alpha-quartz GeO2 (P3121) | PBEsol+D3(BJ) | relative energy vs. the P3221 polymorph: 0.00 meV/atom
trigonal Se (P3<sub>1</sub>21, no. 152) | DFT-LDA (remark: doubtful: it includes the strain energy of another functional's geometry) | relative energy vs. the P3221 polymorph: 0.03 meV/atom
α-cristobalite SiO2 (P41212) | BKS (force field) | relative energy vs. the P3221 polymorph: 56.81 meV/atom
hexagonal HgS (P6<sub>3</sub>/mmc, no. 194) | PET-OMat-S (machine-learned potential) (remark: doubtful: it includes the strain energy of another functional's geometry) | relative energy vs. the P3221 polymorph: 248.6 meV/atom
trigonal BiAlO<sub>4</sub> (P3<sub>1</sub>21, no. 152) | MACE-MPA-0 (machine-learned potential) | relative energy vs. the P3221 polymorph: 0.00 meV/atom
Te (Pmma) | SevenNet-0 (machine-learned potential) | relative energy vs. the P3221 polymorph: 0.00 meV/atom
fluorite-type SnO<sub>2</sub> | PBE+D3(BJ) (remark: doubtful: it includes the strain energy of another functional's geometry) | relative energy vs. the P3221 polymorph: -278.7 meV/atom
trigonal S (P3<sub>1</sub>21, no. 152) | r²SCAN (remark: doubtful: it includes the strain energy of another functional's geometry) | relative energy vs. the P3221 polymorph: 0.02 meV/atom
HgTe (F-43m) | GGA-PBE | relative energy vs. the P3221 polymorph: -66.11 meV/atom | VRH shear modulus G: 12.61 GPa | modulus of elasticity (Hill average): 33.66 GPa | ν (Hill average): 0.334 | aggregate compressional wave velocity V<sub>P</sub>: 2.637 km/s | transverse sound velocity v<sub>t</sub> of the polycrystalline aggregate: 1.316 km/s [observed: shear modulus = 14.7 GPa, Young's modulus = 39.4 GPa (290 K, Hill average from single-crystal stiffnesses), Poisson's ratio = 0.35 (290 K, Hill average from single-crystal stiffnesses), longitudinal speed of sound = 2.76 km/s (298 K)]